Q: What does revPBE give for Mo2WS9 (molybdenum tungsten sulfide) (P-3m1)?
A: The density of electronic states g(E) within roughly 0.4 eV on either side of the Fermi level is 0.679 states/eV per atom.

Task: estimate the r2SCAN meta-GGA result for an isolated sheet of BiInSe3 (bismuth indium selenide) (remark: doubtful).
Answer: IP 6.42 eV

In the lab, Cu2ZnSnSe4 (I-42m) shows a volume of 22.93 Å³/atom (diffraction).
Task: estimate the WC result for Cu2ZnSnSe4 (I-42m).
Answer: atomic volume 23.4 A^3/atom

Q: What does DFT-LDA give for ordered In0.75Ga0.25Te (I422)?
A: The atomic volume is 28.3 A^3/atom.

Task: estimate the PBE+U result for CaPbCrNbO6 (F-43m) (lattice fixed to that of SrPbCrNbO6).
Answer: largest on-site spin moment 2.622 μ_B

Task: estimate the WC result for TiSiO4 (Pmc21) (remark: doubtful).
Answer: CBM effective mass 2.13 m₀

Task: estimate the SevenNet-0 (machine-learned potential) result for Sc2BiAlO6 (scandium bismuth aluminum oxide) (R3) (+2% uniaxial strain parallel to [0001]).
Answer: atomic volume 12.3 A^3/atom

Q: What does DFT-LDA give for Hf2CN (P4/mmm) (remark: doubtful: it includes the strain energy of another functional's geometry)?
A: The ΔE vs. R-3m order is -4.190 meV/atom.

Task: estimate the WC result for Co3Cu (Cmmm).
Answer: density of electronic states g(E) within roughly 0.2 eV on either side of the Fermi level 1.103 states/eV per atom, spin polarization P close to the Fermi level -71.25 % and largest on-site spin moment 1.636 μ_B

Q: What does rVV10 give for SnGe7SSe7 (Pm) (+0.75% uniaxial strain along [001])?
A: The lattice parameter a is 4.496 angstrom, the lattice constant b is 3.959 angstrom, the lattice parameter c is 22.76 angstrom, the crystallographic density Dx is 4.968 g/cm^3, the avg. NN distance rNN is 2.609 angstrom and the shortest Se–X distance (X in the first shell) is 2.604 angstrom.

Q: What does GGA-PBEsol give for rocksalt ZnTe (Fm-3m)?
A: The density of electronic states g(E) within roughly 0.2 eV on either side of the Fermi level is 0.483 states/eV per atom and the mean Fermi speed is 6.799 10⁵ m/s.

Task: estimate the r2SCAN meta-GGA result for Ni2AuInSb (nickel gold indium antimonide) (P3m1).
Answer: density of electronic states g(E) within roughly 0.2 eV on either side of the Fermi level 0.377 states/eV per atom

Q: What does GGA-PBE give for Sr2ZrPbO6 (strontium zirconium lead oxide) (P4/mmm)?
A: The enthalpy of formation is -2.40 eV atom⁻¹.

Task: estimate the MACE-MPA-0 (machine-learned potential) result for the Mo-Ru compound MoRu (P-6m2) (+1% uniaxial strain parallel to [11-20]).
Answer: total energy per atom referenced to zero strain 1.042 meV/atom and tension-positive uniaxial stress 2.218 GPa

Q: What does MACE-MPA-0+D3(BJ) (machine-learned potential) give for ScSb3STe5 (R3m)?
A: The lowest optical-branch frequency at the BZ center (negative for an imaginary mode) is 24.51 cm⁻¹.

Q: What does HSE06@PBE give for ordered Cd0.25Hg0.25Zn0.5S (Cm) (-3% biaxial strain parallel to (100), zero out-of-plane strain)?
A: The calculated minimum direct band gap is 1.965 eV.

Task: estimate the GW (G₀W₀@PBE) result for α-Li3N (biaxially strained by -1.5% in the (10-10) plane).
Answer: calculated minimum direct band gap 2.122 eV

Q: What does GGA-PBEsol give for Na2LiS3 (Amm2) (+1% biaxial strain in the (001) plane)?
A: The lattice parameter a is 5.208 angstrom, the lattice constant b is 12.86 angstrom, the lattice parameter c is 7.288 angstrom, the crystallographic density Dx is 2.028 g/cm^3, the avg. NN distance rNN is 2.457 angstrom and the shortest S–X distance (X in the first shell) is 2.137 angstrom.

Q: What does GGA-PBEsol give for BaSr2Hf3O9 (P4/mmm) (remark: doubtful)?
A: The reciprocal of the direction-averaged inverse hole effective mass is 1.242 m₀.

Q: What does vdW-DF-C09 give for an isolated sheet of P (biaxially strained in plane by -1.6%) (remark: without LO-TO splitting)?
A: The highest Γ-point phonon frequency is 477 cm⁻¹.

Q: What does GGA-PBEsol give for AlGa2SbAs2 (P3m1) (+3% biaxial strain parallel to (10-10), zero out-of-plane strain)?
A: The total energy per atom referenced to zero strain is 19.05 meV/atom and the average in-plane stress (tensile positive) is 3.975 GPa.

As measured, Pb (P63/mmc) has a = 3.48, c = 5.59 Å (diffraction). As measured, Pb (Fm-3m) has a density of 11.34 g/cm³ (cast).
Task: estimate the GGA-PBEsol result for hcp Pb (P63/mmc).
Answer: crystallographic density Dx 11.51 g/cm^3, avg. NN distance rNN 3.440 angstrom, lattice parameter a 3.440 angstrom, lattice parameter c 5.834 angstrom and avg. NN distance at the Pb site (12 neighbors) 3.485 angstrom

Task: estimate the PET-MAD-S 1.6 (machine-learned potential) result for Ge2Bi2Se5 (Cm).
Answer: lowest optical-branch frequency at the BZ center (negative for an imaginary mode) -94.83 cm⁻¹

Q: What does PBEsol+D3 give for Ca2CuO3 (calcium copper oxide) (Immm)?
A: The density of electronic states g(E) within roughly 0.2 eV on either side of the Fermi level is 0.119 states/eV per atom.

Task: estimate the PBE+rVV10L result for Ru2Si (P-62m) (at 5 GPa).
Answer: density of electronic states g(E) within roughly 0.2 eV on either side of the Fermi level 0.720 states/eV per atom

Task: estimate the SevenNet-l3i5 (machine-learned potential) result for TaWS3Te (P3m1) (remark: doubtful: it includes the strain energy of another functional's geometry).
Answer: enthalpy of formation -0.65 eV atom⁻¹

Q: What does GGA-PBEsol give for Ga3BSb4 (P3m1)?
A: The enthalpy of formation is 0.13 eV atom⁻¹.

Q: What does r2SCAN+rVV10 give for MgFe2B2 (magnesium iron boride) (I4/mmm) (lattice fixed to that of LuFe2B2)?
A: The calculated band-gap energy is 0.00 eV.

Q: What does GGA-PBEsol give for Pb5C4Ge (R3m)?
A: The crystallographic density Dx is 9.296 g/cm^3, the avg. NN distance rNN is 2.330 angstrom, the lattice parameter a is 3.819 angstrom, the lattice parameter c is 49.09 angstrom and the average distance from the Pb site to its first coordination shell is 2.314 angstrom.

Q: What does CHGNet 0.3.0 (machine-learned potential) give for SiGeO4 (P21) (-3% biaxial strain in the (001) plane)?
A: The atomic volume is 15.3 A^3/atom.

As measured, unstrained Al2O3 (C2/m) has a volume of 9.37 Å³/atom (diffraction).
Q: What does rigid-ion Morse (force field) give for theta-Al2O3 (biaxially strained by +0.8% in the (001) plane)?
A: The atomic volume is 9.0 A^3/atom.

Task: estimate the GGA-PBE result for TaNbO4 (Cmmm).
Answer: density of electronic states g(E) within roughly 0.2 eV on either side of the Fermi level 0.486 states/eV per atom